Formula & Symmetry & System & Method & Remark & Result & observed \\
\hline
CdLa3O & Pm-3m & +2% uniaxial strain along [110] & DFT (PBEsol) & - & volume per atom 25.3 A^3/atom & - \\
ZrMo2O8 & Pmn21 & +2% uniaxial strain along [010] & DFT (r2SCAN) & - & lattice parameter a 5.873 Å; b-axis length 7.487 Å; length of lattice vector c 9.159 Å; crystallographic density D$_x$ 3.390 g cm⁻³; mean nearest-neighbour (NN) spacing 1.782 Å; minimum first-shell distance around Zr 2.050 Å & ZrMo2O8 (Pmn21): a = 5.879, b = 7.329, c = 9.13 Å (295 K, powder X-ray diffraction, on the paper's own axes); unstrained ZrMo2O8 (phase not stated): density = 3.9 g/cm³ \\
Ge3Pb5 & R3m & - & r2SCAN+rVV10 & - & average DOS within approximately ±0.2 eV of the Fermi level 0.208 states/eV per atom & - \\
Y2SH4 & R-3m & - & DFT (PBEsol) & - & volume per atom 11.5 A^3/atom & - \\
potassium hexafluorobismuthate (KBiF₆) & #149 & - & hybrid DFT (HSE06) & - & calculated energy gap 5.84 eV & - \\
Al7P2As4Sb & R3m & - & hybrid DFT (HSE06) & - & calculated lowest direct bandgap 1.531 eV; hole effective mass (harmonic mean over directions) 0.295 mₑ & - \\
Pb$_2$AlNbO$_6$ & I4/m & - & DFT (PBEsol) & - & shear modulus (VRH average) 92.55 GPa; aggregate Young's modulus Y (VRH) 237.9 GPa; elastic stiffness constant C$_{11}$ 316.6 GPa; elastic stiffness constant C$_{12}$ 101.6 GPa; elastic stiffness constant C$_{13}$ 135.3 GPa & - \\
ScZrAu$_6$ & P4/mmm & - & HSE12 & - & average DOS within approximately ±0.2 eV of the Fermi level 0.540 states/eV per atom & - \\
wolframite InTaO$_4$ & P2/c & under biaxial strain of +0.5% in the (001) plane & vdW-DF3-opt1 & - & calculated lowest direct bandgap 3.791 eV & - \\
NiAs-type AlAs & - & +2% [0001] uniaxial strain & BEEF-vdW & - & average DOS within approximately ±0.2 eV of the Fermi level 0.236 states/eV per atom; average electron speed at the Fermi level 6.032 10⁵ m/s; σ$_{uniaxial}$ (tensile > 0) 1.799 GPa & - \\
Si$_2$GeO$_6$ & Cc & - & DFT (PBEsol) & - & calculated energy gap 4.70 eV & - \\
CdAsP & P3m1 & - & DFT (PBEsol) & - & formation energy 0.11 eV atom⁻¹ & - \\
Ni2Si3 & P63/mmc & on the lattice of Pt2Si3 & DFT (r2SCAN) & - & frequency of the lowest Γ-point optical mode (negative values denote imaginary frequencies) 12.94 1/cm & - \\
Sr$_4$ZrPb$_3$O$_{12}$ & P-1 & - & DFT (PBEsol) & - & ε(0) 25.3 & - \\
Tl$_3$VO$_4$ & Imm2 & +0.75% [100] uniaxial strain & DFT (r2SCAN) & without LO-TO splitting & highest Γ-point phonon frequency 832 1/cm & - \\
ordered K$_{1.5}$Na$_{0.5}$N$_2$I & Cm & - & PET-MAD-S 1.6 (machine-learned potential) & - & formation energy -0.80 eV atom⁻¹ & - \\
Ca2PdAuP2 & P-6m2 & - & MS1 & - & volume per atom 20.6 A^3/atom & - \\
ZrSe & Cmcm & - & r2SCAN+D3(BJ)-ATM+SOC & - & volume per atom 19.7 A^3/atom & - \\
Ba$_3$MgO & Pm-3m & - & BLYP & - & volume per atom 36.6 A^3/atom & - \\
PdCu3 & Pmm2 & - & PET-MAD-S 1.6 (machine-learned potential) & - & volume per atom 12.4 A^3/atom & PdCu3 (P4/mmm): volume = 12.50 Å³/atom (diffraction) \\
In$_6$PAs$_4$Sb & Pmm2 & - & GFN1-xTB (tight binding) & without LO-TO splitting & highest Γ-point phonon frequency 329 1/cm & - \\
Ta$_3$P$_5$ & Cmcm & - & DFT (r2SCAN) & - & frequency of the lowest Γ-point optical mode (negative values denote imaginary frequencies) 30.96 1/cm & - \\
CuMnAs & P4/nmm & under biaxial strain of -2% in the (001) plane & DFT (PBEsol) & not the ground state & total magnetic moment per atom 0.86 μB/atom & - \\
BeCdSe2 & Cm & -1.5% biaxial strain in the (010) plane & PET-OMat-S (machine-learned potential) & - & volume per atom 22.4 A^3/atom & - \\
MgLu$_2$Ag & Fm-3m & - & DFT (PBEsol) & - & frequency of the lowest Γ-point optical mode (negative values denote imaginary frequencies) 73.05 1/cm; electron mean free path λ (300 K) 3.788 nm & - \\
Rb$_2$AuBi & Cmcm & - & DFT (PBEsol) & without LO-TO splitting & highest Γ-point phonon frequency 151 1/cm & - \\
Ba$_5$In & P4/mmm & under biaxial strain of +1.2% in the (100) plane & MACE-MPA-0 (machine-learned potential) & - & volume per atom 55.6 A^3/atom & - \\
Pb$_6$HgSe$_7$ & I4/mmm & - & SevenNet-0 (machine-learned potential) & - & elastic stiffness constant C$_{44}$ 11.74 GPa; isotropic Poisson ratio (VRH) 0.290 & - \\
TiSSe & Pnma & - & PET-OMAD-S (machine-learned potential) & - & incompressibility 31 GPa & - \\
WNi3 & I4/mmm & - & SevenNet-l3i5 (machine-learned potential) & - & shear modulus (VRH average) 75.98 GPa; aggregate Young's modulus Y (VRH) 207.4 GPa; elastic stiffness constant C$_{11}$ 302.9 GPa; elastic stiffness constant C$_{12}$ 252.3 GPa; elastic stiffness constant C$_{13}$ 212.4 GPa; elastic stiffness constant C$_{33}$ 336.4 GPa & - \\
GdZn$_2$Al$_2$ & I4/mmm & - & DFT (r2SCAN) & - & polycrystalline shear wave velocity 2.998 km s⁻¹; Θ$_D$ (elastic) 375.1 K & - \\
Ba2Ag5SbSe5S & Cm & - & DD-RSH-CAM+SOC & - & calculated lowest direct bandgap 1.722 eV & - \\